We ran GGA-PBE on Sn₂AuPt (No. 164) and found that its unit cell dimension a is 4.289 Å, its c-axis length is 5.579 Å, its D_calc is 11.76 g cm⁻³, its mean NN distance is 2.786 Å and its minimum atomic pair distance r_min is 2.784 Å.
When GaInS₃ (No. 161) is calculated with GGA-PBE, the unit cell dimension a is 6.447 Å and the c-axis length is 17.33 Å.
When WHfN₂ (No. 187) is calculated with GGA-PBE, the unit cell dimension a is 2.947 Å and the c-axis length is 5.900 Å.
We ran GGA-PBEsol on a (001) slab of Pt₂GeSi (~7 Å thick, indexed on the ordered crystal's axes) and found that its unit cell dimension a is 5.679 Å, its length of lattice vector b is 6.005 Å, its mean NN distance is 2.396 Å and its z_max − z_min of the atomic positions is 5.827 Å.
When a N dopant on an O site (N_O) in ZnO (x_N = 25%) is calculated with GGA-PBEsol, the unit cell dimension a is 3.191 Å, the c-axis length is 5.301 Å, the mean dopant-site bond length (CN = 4) is 1.952 Å and the per-atom volume change ΔV/V0 is -0.871 %.
We ran GGA-PBE on Sn₂HgAu₉ (No. 5) and found that its unit cell dimension a is 9.147 Å, its length of lattice vector b is 5.265 Å, its c-axis length is 10.05 Å, its D_calc is 15.81 g cm⁻³, its mean NN distance is 2.915 Å and its conventional-cell β is 106.5 deg.
When a Co dopant on a Li site (Co_Li) (site 1 of 2) in NbTaLi₂O₆ (No. 146) (site fraction 1/8) is calculated with GGA-PBEsol, the unit cell dimension a is 5.119 Å, the c-axis length is 13.84 Å, the mean dopant-site bond length (CN = 6) is 2.114 Å and the per-atom volume change ΔV/V0 is -0.230 %.
We ran GGA-PBEsol on a P dopant on a Ge site (P_Ge) (site 2 of 3) in SnGe (No. 156) (site fraction 1/12) and found that its unit cell dimension a is 4.334 Å, its c-axis length is 10.60 Å, its mean dopant-site bond length (CN = 4) is 2.560 Å and its per-atom volume change ΔV/V0 is -0.199 %.
We ran r2SCAN meta-GGA on In₄NPAs₂ (No. 160) and found that its unit cell dimension a is 4.090 Å and its c-axis length is 40.39 Å.
When MoVS2Te2 (P-6m2) is calculated with PBE+D3(BJ), the unit cell dimension a is 3.272 Å and the c-axis length is 12.98 Å.
We ran r2SCAN meta-GGA on an Y dopant on a Zr site (Y_Zr) in ZrHf₃O₈ (No. 111) (site fraction 1/4) and found that its unit cell dimension a is 5.096 Å, its c-axis length is 5.200 Å, its mean dopant-site bond length (CN = 4) is 2.239 Å and its per-atom volume change ΔV/V0 is 0.958 %.
We ran r2SCAN meta-GGA on a W dopant on a Nb site (W_Nb) (6-fold site) in Nb₃B₂ (No. 127) (site fraction 1/18) and found that its unit cell dimension a is 6.192 Å, its c-axis length is 3.286 Å, its mean dopant-site bond length (CN = 6) is 2.442 Å and its per-atom volume change ΔV/V0 is -0.576 %.
We ran rev-vdW-DF2 on a Sb dopant on a Te site (Sb_Te) (next to 6 Ge) in Ge₂As₂Te₅ (No. 164) (site fraction 1/20) and found that its unit cell dimension a is 4.126 Å, its mean dopant-site bond length (CN = 6) is 2.893 Å and its per-atom volume change ΔV/V0 is -1.442 %.
When B33 NiZr is calculated with r2SCAN meta-GGA, the unit cell dimension a is 3.270 Å, the length of lattice vector b is 10.00 Å, the c-axis length is 4.044 Å, the D_calc is 7.528 g cm⁻³, the mean NN distance is 2.638 Å and the minimum atomic pair distance r_min is 2.618 Å. In the lab, it shows a = 3.268, b = 9.937, c = 4.101 Å (diffraction, on the paper's own axes).
When a Sn dopant on an In site (Sn_In) in InSc₃N₄ (No. 139) (site fraction 1/4) is calculated with GGA-PBE, the unit cell dimension a is 4.564 Å, the c-axis length is 9.152 Å, the mean dopant-site bond length (CN = 6) is 2.269 Å and the per-atom volume change ΔV/V0 is -0.159 %.
We ran GGA-PBE on a Nb dopant on a Sn site (Nb_Sn) (site 2 of 2) in Sn₂ZnCdSb₄ (No. 82) (site fraction 1/8) and found that its unit cell dimension a is 6.508 Å, its c-axis length is 12.90 Å, its mean dopant-site bond length (CN = 4) is 2.723 Å and its per-atom volume change ΔV/V0 is -0.823 %.
We ran GGA-PBEsol on α-V₂O₅ (No. 59) and found that its unit cell dimension a is 3.549 Å, its length of lattice vector b is 11.56 Å, its c-axis length is 4.339 Å, its D_calc is 3.394 g cm⁻³, its mean NN distance is 1.691 Å and its minimum atomic pair distance r_min is 1.578 Å. When it is measured, a = 11.51, c = 4.37 Å (single crystal, on the paper's own axes) and the density is 3.35 g/cm³ (orthorhombic).
When a C dopant on a N site (C_N) in InN (x_C = 5.56%) is calculated with GGA-PBE, the unit cell dimension a is 3.583 Å, the c-axis length is 5.817 Å, the mean dopant-site bond length (CN = 4) is 2.190 Å and the per-atom volume change ΔV/V0 is 0.472 %.
When Ta2NbC3 (Immm) is calculated with GGA-PBE, the unit cell dimension a is 3.168 Å, the length of lattice vector b is 4.480 Å, the c-axis length is 9.506 Å, the D_calc is 12.08 g cm⁻³, the mean NN distance is 2.234 Å and the minimum atomic pair distance r_min is 2.231 Å.
We ran GGA-PBEsol on Ge2Si5C (Pmm2) and found that its unit cell dimension a is 3.705 Å, its length of lattice vector b is 7.426 Å and its c-axis length is 5.229 Å.
When a Zr dopant on a Ti site (Zr_Ti) (site 2 of 2) in Ti₃HfN₄ (No. 65) (biaxially strained by +1% in the (001) plane ({110} in cubic notation), 8.33% replaced by zirconium) is calculated with GGA-PBEsol, the unit cell dimension a is 6.115 Å, the length of lattice vector b is 8.665 Å, the c-axis length is 3.050 Å, the mean dopant-site bond length (CN = 6) is 2.187 Å and the per-atom volume change ΔV/V0 is 0.989 %.
When α-SnO (P4/nmm) (under -0.75% of biaxial strain in the (001) plane) is calculated with PBE+D3(BJ), the unit cell dimension a is 3.808 Å and the c-axis length is 4.780 Å. When unstrained SnO (black, litharge type, P4/nmm) is measured, a = 3.803, c = 4.838 Å.
When a Sb dopant on a Se site (Sb_Se) (site 2 of 3) in Mo₂SSe₃ (No. 156) (site fraction 1/12) is calculated with PBE+D3(BJ), the unit cell dimension a is 3.245 Å, the c-axis length is 12.63 Å, the mean dopant-site bond length (CN = 3) is 2.763 Å and the per-atom volume change ΔV/V0 is 0.603 %.
We ran r2SCAN meta-GGA on a Ru dopant on an Os site (Ru_Os) in Os₃LuB₂ (No. 191) (site fraction 1/18) and found that its unit cell dimension a is 5.487 Å, its c-axis length is 3.012 Å, its mean dopant-site bond length (CN = 4) is 2.180 Å and its per-atom volume change ΔV/V0 is -0.101 %.